First-principles data

formula; symmetry; case; method; remark; result; experiment
Cd2 Pb2 Se5 Sn1; P-1; at 2 GPa; DFT (PBEsol); -; calculated band gap 0.22 eV; -
O1 Sr1; Pm-3m; at 5 GPa; HSE06 hybrid DFT; -; "lattice constant a 3.061 Å; density 5.997 g/cm³; mean distance to the nearest neighbour 2.651 Å; shortest distance from Sr to its first shell of neighbours 2.651 Å; longest distance from Sr to its first shell of neighbours 2.651 Å; change in volume -4.418 %"; O1 Sr1 (Fm-3m) at ambient pressure: density = 4.9 g/cm³
Cl2 Cu1; -; sheet, in-plane uniaxial ε = +1.2%, ⊥ shortest lattice translation; r2SCAN+D4; -; largest spin moment on one atom 0.550 μB; -
Cs1 Na1 O4 Zn3; Cm; -; EV93; -; calculated band gap 1.85 eV; -
C1 Mg1 Mn2; R3m; -; DFT (PBEsol); -; "density of states within about 0.2 eV of the Fermi level 0.644 states/eV per atom; mean Fermi velocity 2.006 10⁵ m/s; spin polarisation near the Fermi level -3.89 %; shear modulus (Hill average) 72.62 GPa; Young's modulus (Hill average) 173.0 GPa; elastic constant C11 183.8 GPa"; -
Ag1 Pt7; R-3m; at 2.5 GPa; MACE-MPA-0 (machine-learned potential); -; volume 15.7 Å³/atom; -
Sc5AgS8; F-43m; +0.5% biaxial strain in the (111) plane; revPBE0; -; calculated smallest direct gap 3.191 eV; -
Os4 Pt5; I4/mmm; -; DFT (PBEsol); -; calculated band gap 0.00 eV; -
Cu2 Ge1 Te4 Zn1; I-4; +1.5% axial strain in the [001] direction; PET-OMAD-S (machine-learned potential); -; volume 26.9 Å³/atom; -
Co1 Ge4 Ir2; C2/m; -; AM05; -; "density of states within about 0.2 eV of the Fermi level 0.429 states/eV per atom; spin polarisation near the Fermi level -14.67 %; largest spin moment on one atom 0.394 μB"; -
wurtzite ZnTe; P63mc; +1% axial strain in the [11-20] direction; HSE06 hybrid DFT; -; calculated band gap 2.14 eV; ZnTe (P63mc): band gap = 2.3 eV (nanostructure, micro-photoluminescence of single nanowires at room temperature)
Mn4Rh4Ir3PtSi4; P-43m; -; HISS; -; "density of states within about 0.4 eV of the Fermi level 0.175 states/eV per atom; spin polarisation near the Fermi level 85.83 %; largest spin moment on one atom 4.154 μB"; -
H2Zn2O3; P-3m1; -; GW (G0W0@r2SCAN); -; calculated smallest direct gap 3.692 eV; -
Cl6 Cs1 Na1 Rb1 Y1; F-43m; ε_biax = -2.4% in the (001) plane, all other strains zero; DFT (PBEsol); -; "lowest optical phonon at the zone centre (negative if imaginary) -50.35 cm⁻¹; mean electronic relative permittivity 2.873; long-wavelength refractive index (mean over directions) 1.695; birefringence (extraordinary less ordinary index) -0.001"; -
Bi2 Ca1 O6; P-31m; ε_biax = +0.5% in the (10-10) plane; MN15; -; calculated band gap 4.40 eV; -
In1 N1; -; ε_biax = +1.5% in the (0001) plane; DFT-LDA; -; lowest optical phonon at the zone centre (negative if imaginary) 87.87 cm⁻¹; -
Hf1 Ir1 Mn1 Rh1; F-43m; -; PBEsol+SOC; -; "density of states within about 0.2 eV of the Fermi level 0.336 states/eV per atom; largest spin moment on one atom 3.812 μB; largest orbital moment on one atom, in size 0.042 μB"; -
C4H5N3O2; P1; at 6 GPa; r2SCAN+D3(BJ); -; volume 7.6 Å³/atom; C4H5N3O2 (P1) at ambient pressure: volume = 9.69 Å³/atom (105 K, diffraction)
Bi1 Cu1 O1 Te1; P4/nmm; -; r2SCAN meta-GGA; doubtful: the gap is so narrow that the bands may be crossed or inverted; calculated band gap 0.07 eV; band gap = 0.4 eV (optical measurement)
S1 Se2; P21; -; HSE06+D3; doubtful; mean electron mass 0.64 m_e; -
Au2 Ga1 Sb2; Cmc21; -; v2-sregTM; -; density of states within about 0.2 eV of the Fermi level 0.412 states/eV per atom; -
Ca1 Cu1 O2; Cmmm; at 8 GPa; MACE-MPA-0 (machine-learned potential); -; volume 11.3 Å³/atom; -
C6H28N6S6Pb2; P-1; -; DD-r2SCANH; -; calculated band gap 3.79 eV; -
K1 O6 Os1 W1; P312; -; TM; -; "onset of strong absorption (10 per μm) 2.279 eV; reflectance at 589 nm 24.86 %; refractive index at 589 nm 2.985; extinction coefficient at 589 nm 0.097; refractive index at 193 nm 2.219; extinction coefficient at 193 nm 0.904"; -
ordered Ga0.2Al0.8P0.8As0.2; R3m; -; r2SCAN meta-GGA; -; energy of formation -0.67 eV/atom; -
Br8 Pd4 Se1 Te3; Cm; -; r2SCAN+D3(BJ); -; volume 26.0 Å³/atom; -
Pb2 Te3; C2/c; -; PET-OMAD-S (machine-learned potential); -; bulk modulus 30 GPa; -
half-Heusler NbIrGe; -; -; M06; -; calculated band gap 1.96 eV; -
CsIrS2; R3m; -; r2SCAN+rVV10; -; mean electron mass 0.49 m_e; -
Ge1 Mg1 S3; Pnma; -; DFT-LDA; -; mean electron mass 0.44 m_e; -
Br6 Ge1 Sr1; R-3m; -; DFT (PBEsol); -; elastic constant C44 5.76 GPa; -
P1 Sn1; P-3m1; -; DFT-LDA; -; calculated band gap 0.00 eV; -